DFT results

monoclinic Ge2SSe3 in Cm, no. 8, -1.2% equibiaxial strain in (001)
functional: HSE06+D3(BJ)
lowest optical phonon frequency at Γ (imaginary shown as negative): 67.67 cm-1

orthorhombic CaHg2 in Imma, no. 74
functional: hybrid DFT (HSE06)
remark: doubtful
volume: 25.8 Å3/atom

HfTa2Pt2S10 in C2/m, +1.5% biaxial strain in the (100) plane
functional: DFT (LDA)
average DOS within approximately ±0.4 eV of the Fermi level: 0.322 states/eV per atom

Pt2Si in Fm-3m
functional: SCAN+rVV10
volume: 14.8 Å3/atom
experiment: Pt2Si (I4/mmm): volume = 15.49 Å³/atom (diffraction)